PBE+D3(BJ) gives In2Ga2AsBi3 (Imm2) (at 0.5 gigapascals) a DOS within ~0.2 eV of E_F of 0.514 states/eV per atom.
SCAN gives TaN (tantalum nitride) (P-6m2) (constrained to the WN lattice) a DOS within ~0.2 eV of E_F of 0.028 states/eV per atom.
AM05 gives NbP (P-6m2) a DOS within ~0.2 eV of E_F of 0.254 states/eV per atom, an average v_F of 3.207 10⁵ m/s, a Drude plasma energy ħω_p averaged over directions of 2.298 eV, a Drude plasma energy ħω_p along the c axis of 2.771 eV, a direction-averaged ρλ of 38.55 10⁻¹⁶ Ω m² and a product of resistivity and electron mean free path in the ab plane of 44.44 10⁻¹⁶ Ω m².
rev-vdW-DF2 gives SnSi3C2Ge2 (Pmm2) (biaxial ε_∥ = +2%, (001) plane) a DOS within ~0.2 eV of E_F of 0.227 states/eV per atom.
LDA (VWN) gives Ru2MnPt3Ni2 (Cmmm) a DOS within ~0.2 eV of E_F of 1.521 states/eV per atom, a spin polarization near E_F of 0.09 % and a largest single-site spin moment (m_max) of 2.384 μ_B.
GGA-PBEsol gives Hf2CSi (Pmmn) (at 6 gigapascals) a DOS within ~0.2 eV of E_F of 0.242 states/eV per atom.
BLYP predicts that Pd2CoNi (P3m1) has a DOS within ~0.2 eV of E_F of 1.214 states/eV per atom, an average v_F of 2.808 10⁵ m/s, a spin polarization near E_F of -69.47 % and a largest single-site spin moment (m_max) of 1.866 μ_B.
GGA-PBE predicts that beta-lithium aluminide has a DOS within ~0.2 eV of E_F of 0.187 states/eV per atom and an average v_F of 5.497 10⁵ m/s.
LDA (VWN) gives Sc2PCl (Fmmm) a DOS within ~0.2 eV of E_F of 0.757 states/eV per atom.
rSCAN gives Na4MnN2S (P4/mmm) (at 4.5 GPa) a DOS within ~0.2 eV of E_F of 0.227 states/eV per atom.
revPBE predicts that Pt2Ga3 (P-3m1) has a DOS within ~0.2 eV of E_F of 0.233 states/eV per atom.
SCAN gives MnSnNP (P3m1) a DOS within ~0.2 eV of E_F of 0.341 states/eV per atom, an average v_F of 3.722 10⁵ m/s, a spin polarization near E_F of -2.83 % and a largest single-site spin moment (m_max) of 2.970 μ_B.
WC predicts that Ni4AgCuSn2 (P4/mmm) has a DOS within ~0.2 eV of E_F of 0.599 states/eV per atom.
GGA-PBE predicts that KSrFe4As4 (C2/m) (-0.5% uniaxial strain parallel to [001]) has a DOS within ~0.2 eV of E_F of 0.886 states/eV per atom.
vdW-DF2 gives Co5Cu (P-62m) (+3.6% uniaxial strain parallel to [1-100]) a DOS within ~0.2 eV of E_F of 0.753 states/eV per atom, a spin polarization near E_F of -62.49 % and a largest single-site spin moment (m_max) of 1.605 μ_B.
optB88-vdW predicts that CoCu (P3m1) (+1.5% equibiaxial strain in (0001), other strain components zero) has a DOS within ~0.2 eV of E_F of 0.746 states/eV per atom, a spin polarization near E_F of -54.90 %, a largest single-site spin moment (m_max) of 1.589 μ_B, an E(ε) − E(0) of 5.870 meV per atom and a mean in-plane stress (negative in compression) of 5.796 GPa.
vdW-DF2 predicts that La2Sb (I4/mmm) (constrained to the Ca2Sb lattice) has a DOS within ~0.2 eV of E_F of 1.446 states/eV per atom.
revPBE predicts that B2 CoAl (Pm-3m) has a DOS within ~0.2 eV of E_F of 0.442 states/eV per atom.
WC gives Heusler MnCo2Si (Fm-3m) (at 5 GPa) a DOS within ~0.2 eV of E_F of 0.298 states/eV per atom, an average v_F of 5.203 10⁵ m/s, a spin polarization near E_F of 97.03 % and a largest single-site spin moment (m_max) of 2.840 μ_B. In the lab, MnCo2Si (Heusler, Fm-3m) at ambient pressure shows an ordered moment of 3.57 μB (for Mn).
DFT-LDA predicts that AgZrS2 (R3m) has a DOS within ~0.2 eV of E_F of 0.371 states/eV per atom and an average v_F of 4.955 10⁵ m/s.
GGA-PBEsol gives Pb2ZnS2Se (P-3m1) (remark: doubtful) a DOS within ~0.2 eV of E_F of 0.028 states/eV per atom.
AM05 predicts that AuAg3 (Cmmm) (+3.6% shear, axes [010] and [100]) has a DOS within ~0.2 eV of E_F of 0.282 states/eV per atom, an E(ε) − E(0) of 2.871 meV per atom and a shear stress of 1.628 GPa.
PBE+D3 gives Zn3PBi (Pmm2) a DOS within ~0.2 eV of E_F of 0.240 states/eV per atom.
SCAN gives MoSiC2 (P3m1) a DOS within ~0.2 eV of E_F of 0.283 states/eV per atom and an average v_F of 3.655 10⁵ m/s.
GGA-PBEsol gives orthorhombic PtSi (Pnma) a DOS within ~0.2 eV of E_F of 0.239 states/eV per atom.
GGA-PBEsol predicts that CuSiC (F-43m) has a DOS within ~0.2 eV of E_F of 0.491 states/eV per atom and an average v_F of 6.244 10⁵ m/s.
GGA-PBE gives MoRuN (I-4m2) (at 4 GPa) a DOS within ~0.2 eV of E_F of 0.813 states/eV per atom.
GGA-PBEsol gives CrVO4 (chromium vanadate) (Cmmm) (-3% uniaxial strain parallel to [001]) a DOS within ~0.2 eV of E_F of 0.407 states/eV per atom, a spin polarization near E_F of 85.72 % and a largest single-site spin moment (m_max) of 2.165 μ_B. In experiments on unstrained CrVO4 (Cmcm), the ordered moment is 2.1 μB (powder, for Cr, 4.2 K, low-resolution neutron diffraction).
GGA-PBE predicts that Ge5Sn (I-4m2) (remark: doubtful) has a DOS within ~0.2 eV of E_F of 0.062 states/eV per atom.
DFT-LDA gives MnS (manganese sulfide) (P63/mmc) (at 20 gigapascals) a DOS within ~0.2 eV of E_F of 0.388 states/eV per atom, an average v_F of 2.776 10⁵ m/s and a largest single-site spin moment (m_max) of 2.547 μ_B. Experimentally, MnS (α, Fm-3m) at ambient pressure has an ordered moment of 5 μB (for Mn, low temperature, neutron diffraction).
vdW-DF-cx gives HfTiC2 (R-3m) a DOS within ~0.2 eV of E_F of 0.147 states/eV per atom.
revPBE+D3(BJ) gives CsBiO3 (Pm-3m) (-0.8% uniaxial strain along [001]) (remark: doubtful) a DOS within ~0.2 eV of E_F of 0.564 states/eV per atom.